r2SCANh gives triclinic Zn₁₆MoSi₁₅N₃₂ (P1) a density of 5.03 g/cm³. DFT (r2SCAN) gives CaMg2F6 (P-31m) a density of 3.00 g/cm³, an energy above competing phases of 25 meV/atom and a cohesive energy of 5.14 eV/atom. r2SCAN+rVV10 predicts that orthorhombic Ca₂PbF₆ (Pnma) has a density of 5.59 g/cm³, an energy above competing phases of 35 meV/atom and a cohesive energy of 5.12 eV/atom. DFT (r2SCAN) predicts that orthorhombic AgAl₃P₂S₂ (Pmc2₁) has a density of 3.12 g/cm³, an energy above competing phases of 19 meV/atom and a cohesive energy of 4.10 eV/atom. DFT (r2SCAN) predicts that monoclinic Cs₂NaYI₆ (P2₁/c) has a density of 4.13 g/cm³, an energy above competing phases of -3 meV/atom and a cohesive energy of 3.11 eV/atom. DFT (r2SCAN) gives AgGaSi3H2Br2Cl (C2/m) a density of 3.52 g/cm³, an energy above competing phases of 63 meV/atom and a cohesive energy of 3.21 eV/atom. r2SCAN+rVV10 gives trigonal Mg₂Sb₄SiBr₈ (P3m1) a density of 4.14 g/cm³ and a cohesive energy of 3.04 eV/atom. DFT (r2SCAN) predicts that cubic Ag₄Au₉ (Fm-3m) has a density of 15.76 g/cm³, an energy above competing phases of 27 meV/atom, a cohesive energy of 3.26 eV/atom and a states at Fermi level of 0.27 per eV per atom. r2SCAN+U gives monoclinic La₈Ni₃CoO₁₆ (P2/m) a density of 6.93 g/cm³ and an energy above competing phases of 11 meV/atom. DFT (r2SCAN) predicts that orthorhombic La₃CuO₂S₃ (Pnma) has a density of 5.81 g/cm³, an energy above competing phases of -13 meV/atom and a cohesive energy of 6.05 eV/atom. r2SCAN+rVV10 gives tetragonal TcZn₃In₈Sn₄Sb₁₆ (P-4m2) a density of 5.74 g/cm³, an energy above competing phases of 81 meV/atom, a cohesive energy of 2.92 eV/atom and a states at Fermi level of 0.11 per eV per atom. DFT (r2SCAN) gives Gd2S3-type Y₂O₃ a density of 5.86 g/cm³, an energy above competing phases of 101 meV/atom and a cohesive energy of 7.12 eV/atom. As measured, Y2O3 (Ia-3) has a cohesive energy of 7.21 eV per atom (with the zero-point motion left in, extrapolated to 0 K, from enthalpies of formation and atomisation). As measured, Y2O3 (bcc, Ia-3) has a density of 5.03 g/cm³.